DFT results

r2SCAN predicts that AgSc23Se24S24 [P1] has a mass density of 4.05 g/cm³, an energy relative to competing phases of 90 meV/atom and an atomization energy per atom of 4.77 eV/atom.

r2SCAN gives the (20-21) surface of Fe3Mn3Zr4Si2 [P-6m2] a surface formation energy of 2.11 J m⁻².

r2SCAN predicts that WReCo2P2 [Pmn21] (remark: with spin-orbit coupling) has an energy relative to competing phases of 51 meV/atom.

HSE06 predicts that CdCuLiGeS4 [Pc] has a theoretical bandgap of 2.50 eV.

r²SCAN+rVV10 predicts that BiO2 [P4/m] has an atomic volume of 19.4 A^3/atom. When BiO2 (P21/m) is measured, the volume is 23.80 Å³/atom (298 K, diffraction).

r²SCAN, with faces that a learned potential relaxed and DFT didn't gives PtV2 [Cmcm] (face: (1 3 1)) an E_form of a 5 nm particle from MLFF-relaxed slabs not re-relaxed in DFT of -0.119 eV/atom.

r²SCAN+rVV10 gives ordered Sn0.75Ge0.25S2 [P-3m1] a mass density of 4.26 g/cm³, an energy relative to competing phases of 46 meV/atom and an atomization energy per atom of 3.70 eV/atom.

r2SCAN gives a H interstitial (H_i) in PtNi6Sb [Fm-3m] (remark: in a cell of 8 atoms) an Eb of one added H atom of 0.04 eV and a relaxation volume Ω_rel of an interstitial hydrogen atom of 0.5 Å³.